PBE+D3(BJ) run on 1T-NbTe₂ (P3̄m1), (0001) plane strained biaxially by +3%, remaining dimensions unchanged finished: lowest optical phonon frequency at Γ (imaginary shown as negative) = 109.2 cm-1
LDA (VWN) run on trigonal HfTiS₄ (P3m1) finished: harmonic mean of the directional hole effective masses = 0.619 m₀
DFT-LDA run on rhombohedral HgIn (R3̄m) finished: N(E) within ~0.2 eV of E_F = 0.392 states/eV per atom, average Fermi velocity = 12.93 10⁵ m/s
r2SCAN+SOC run on triclinic Hf₃ZrTi₂N₆ (P1̄), biaxially strained by +1.6% in the (001) plane finished: calculated band-gap energy = 0.00 eV
PET-OMAD-S (machine-learned potential) run on monoclinic WMo₅ (P2/m) finished: mean atomic volume = 15.4 A^3/atom
GGA-PBEsol run on rhombohedral ScTlSe₂ (R3̄m), lattice parameters set to ErTlSe₂ values finished: calculated min. direct gap = 0.724 eV
GGA-PBEsol run on monoclinic Ga₃AlP₄ (Cm) finished: calculated band-gap energy = 1.47 eV
RPBE run on tetragonal K₂ClBr (P4/mmm), P = 4.5 GPa finished: mean atomic volume = 30.9 A^3/atom
HSE06@PBE run on trigonal MgZnO₂ (P3m1), biaxially strained by +2% in the (112̄0) plane finished: calculated min. direct gap = 3.415 eV [expt.: MgZnO2 (alloy, P63mc): band gap 4.5 eV (film)]
PET-OMAD-S (machine-learned potential) run on monoclinic GaSc₃N₄ (Pm) (remark: doubtful) finished: mean atomic volume = 12.6 A^3/atom
r²SCAN run on orthorhombic Ag₅BiS₄Cl₂ (Amm2) (remark: doubtful: it includes the strain energy of another functional's geometry) finished: formation enthalpy = -0.26 eV per atom
PBE+U run on orthorhombic Rb₂V₂Ga₂O₇ (Imm2) finished: mean atomic volume = 21.6 A^3/atom